Computed values

Within hybrid DFT (HSE06), Cd4Hg2STe5 (space group P3m1) (+2% biaxial strain in the (0001) plane) is found to have a mean atomic volume of 35 Å³ per atom.
Within r2SCAN+rVV10, AlIn3GeO8 (space group Cm, No. 8) is found to have a mean atomic volume of 12 Å³ per atom.
Within HSE12, LaNiAl4Ge2 (space group R-3m, No. 166) is found to have a mean atomic volume of 19 Å³ per atom.
BaAg2SeTe (space group P3m1, No. 156) was studied in DFT (r2SCAN), where its mean atomic volume equals 29 Å³ per atom.
Within r2SCAN+rVV10, V2CO (space group P4/mmm, No. 123) (remark: not the ground state; doubtful) is found to have a mean atomic volume of 9 Å³ per atom.
Within HSE12, TaAgZn2 (space group P4mm) is found to have a mean atomic volume of 16 Å³ per atom.
Within DFT (LDA), Ag4CaP2 (space group R-3m) is found to have a mean atomic volume of 18 Å³ per atom.
TiAlO3 (space group R-3) (+1% biaxial strain in the (0001) plane) was studied in DFT (r2SCAN), where its mean atomic volume equals 10 Å³ per atom.
Ca3GeF2 (space group Cmcm, No. 63) was studied in PET-MAD-S 1.6 (machine-learned potential), where its mean atomic volume equals 22 Å³ per atom.
LiNbO3-type MgTiO3 was studied in HISS, where its mean atomic volume equals 10 Å³ per atom. Experimentally, MgTiO3 (R-3) has a volume of 10.26 Å³/atom (diffraction).
zinc-blende Si0.5Ge0.5 ((111) biaxial strain, ε = +1%) was studied in DFT (r2SCAN), where its mean atomic volume equals 22 Å³ per atom.
CV2 (space group P-3m1, No. 164) (+2% strain applied along the [0001] axis) was studied in hybrid DFT (HSE06), where its mean atomic volume equals 11 Å³ per atom. When unstrained CV2 (Pbcn) is measured, the volume is 10.99 Å³/atom (diffraction).
Within GFN1-xTB (tight binding), ordered AlAs0.75Sb0.25 (space group P-4m2, No. 115) is found to have a mean atomic volume of 23 Å³ per atom.
MgYNiCu (space group F-43m, No. 216) was studied in DFT (LDA), where its mean atomic volume equals 16 Å³ per atom.
Pt2Au (space group I4/mmm, No. 139) was studied in r2SCAN+rVV10, where its mean atomic volume equals 16 Å³ per atom.
CsRb2Ir3S6 (space group Cm, No. 8) ((001) biaxial strain, ε = +2%) was studied in MS-B86bl, where its mean atomic volume equals 23 Å³ per atom.
Y3GaO6 (space group Cmc21, No. 36) (at a pressure of 8 GPa) was studied in DFT-PBEsol, where its mean atomic volume equals 12 Å³ per atom.
NbMo6 (space group R-3m, No. 166) was studied in HSE12s, where its mean atomic volume equals 16 Å³ per atom.
SiGe2 (space group Pnnm) was studied in PET-OMat-S (machine-learned potential), where its mean atomic volume equals 19 Å³ per atom.
Within vdW-DF2, Sc2AuGa3 (space group P3m1) is found to have a mean atomic volume of 20 Å³ per atom.
Within PET-OMAD-S (machine-learned potential), MgInCu3Ag (space group R3m, No. 160) is found to have a mean atomic volume of 15 Å³ per atom.
Within DFT (LDA), SrAl2S2Se2 (space group Cccm) is found to have a mean atomic volume of 24 Å³ per atom.
Within DFT (r2SCAN), Na2ThBr2I4 (space group C2/m) is found to have a mean atomic volume of 44 Å³ per atom.
Within DFT (r2SCAN), full-Heusler ScPd2Sn (+3% strain applied along the [001] axis) is found to have a mean atomic volume of 18 Å³ per atom. In experiments on unstrained ScPd2Sn (Fm-3m), the volume is 17.19 Å³/atom (diffraction).
Within DFT (r2SCAN), Hg3Se2Cl2 (space group I213, No. 199) is found to have a mean atomic volume of 28 Å³ per atom. When it is measured, the volume is 26.56 Å³/atom (diffraction).
Within DFT-PBEsol, CaZrIr2Al (space group I-4m2, No. 119) is found to have a mean atomic volume of 20 Å³ per atom.
Mg3SnO (space group Pm-3m, No. 221) was studied in DFT-PBEsol, where its mean atomic volume equals 16 Å³ per atom.
Sc2Ge (space group P63/mmc, No. 194) was studied in DFT (r2SCAN), where its mean atomic volume equals 20 Å³ per atom.
Within DFT-PBEsol, KAg2PSe4 (space group I-42m, No. 121) is found to have a mean atomic volume of 25 Å³ per atom.
Within hybrid DFT (HSE06), Ti2PdRhZn2In2 (space group P-4m2, No. 115) is found to have a mean atomic volume of 16 Å³ per atom.
AlB2Sb3 (space group P3m1, No. 156) was studied in hybrid DFT (HSE06), where its mean atomic volume equals 21 Å³ per atom.
InAlN2 (space group R3m) was studied in DFT-PBEsol, where its mean atomic volume equals 13 Å³ per atom.